pyrochlore neodymium zirconate by PBEsol, Reuss's bound at 300 K -> Reuss lower bound on the bulk modulus at T = 300 K from GGA-PBEsol 165.3 GPa [experiment: bulk modulus 145 GPa (powder, high-pressure X-ray diffraction)]